{"compound": "Mn₃Hg₂S₂Te₃", "space_group": "R3m", "system": "fixed Hg₂Zn₃S₂Te₃ cell", "method": "HSE06 hybrid DFT", "largest spin moment on one atom [μB]": 4.569}
{"compound": "CoBaSiO₆", "space_group": "P312", "method": "DFT-LDA", "remark": "not the ground state", "largest spin moment on one atom [μB]": 1.050}
{"compound": "LiSrCuF6", "space_group": "P312", "method": "TM", "largest spin moment on one atom [μB]": 1.142}
{"compound": "MnWO4", "space_group": "P-1", "method": "PBEsol+SOC", "remark": "not the ground state", "largest spin moment on one atom [μB]": 4.368, "largest orbital moment on one atom, in size [μB]": 0.015, "experimental value": "MnWO4 (P2/c): ordered moment = 4.42 μB (for Mn)"}
{"compound": "NaGdSe₂ (sodium gadolinium selenide)", "space_group": "R3̄m", "method": "PBEsol0", "largest spin moment on one atom [μB]": 7.029}
{"compound": "Mn₃BiI₃ (manganese bismuth iodide)", "space_group": "Pm", "method": "HSE06 hybrid DFT", "remark": "not the ground state; doubtful: it relaxed to a cell whose proportions differ from the given one's by over 8%", "largest spin moment on one atom [μB]": 4.722}
{"compound": "MnBeZn₂O₄ (manganese beryllium zinc oxide)", "space_group": "I4̄2m", "system": "uniaxial strain ∥ [110]: -0.8%", "method": "HSE06 hybrid DFT", "largest spin moment on one atom [μB]": 4.251, "energy relative to the unstrained cell [meV/atom]": 0.322, "uniaxial stress, positive in tension [GPa]": -1.206}
{"compound": "FeAs₂O", "space_group": "Pmc2₁", "method": "rVV10", "largest spin moment on one atom [μB]": 2.879}
{"compound": "FeF₄ (iron fluoride)", "space_group": "Cmmm", "system": "uniaxial strain ∥ [100]: +1.5%", "method": "MS0", "remark": "not the ground state", "largest spin moment on one atom [μB]": 3.293}
{"compound": "MnBa₂TeO₆", "space_group": "Fm3̄m", "method": "vdW-DF2", "remark": "not the ground state", "largest spin moment on one atom [μB]": 4.237, "experimental value": "ordered moment = 4.34 μB (for Mn, 2.1 K, neutron powder diffraction)"}
{"compound": "kutnohorite MnCaC₂O₆", "method": "WC", "largest spin moment on one atom [μB]": 4.401}
{"compound": "VTe₂ (vanadium telluride)", "space_group": "R3m", "method": "BEEF-vdW", "largest spin moment on one atom [μB]": 1.073}
{"compound": "V₂FePd₅ intermetallic", "space_group": "I4/mmm", "system": "fixed Co₂FePd₅ cell", "method": "HSEsol", "largest spin moment on one atom [μB]": 3.834}
{"compound": "PdNiF₆ (palladium nickel fluoride)", "space_group": "R3̄", "system": "sheared by +0.75% between the [0001] and [112̄0] axes", "method": "r²SCAN+rVV10", "largest spin moment on one atom [μB]": 1.701, "energy relative to the unstrained cell [meV/atom]": 0.122, "shear stress [GPa]": 0.462}
{"compound": "VRb₂Cl₃F", "space_group": "Immm", "system": "uniaxial strain ∥ [001]: +0.8%", "method": "PBE0-1/3", "remark": "not the ground state", "largest spin moment on one atom [μB]": 2.696}
{"compound": "Cd2MnI6", "space_group": "P-31m", "method": "DSH", "largest spin moment on one atom [μB]": 4.671}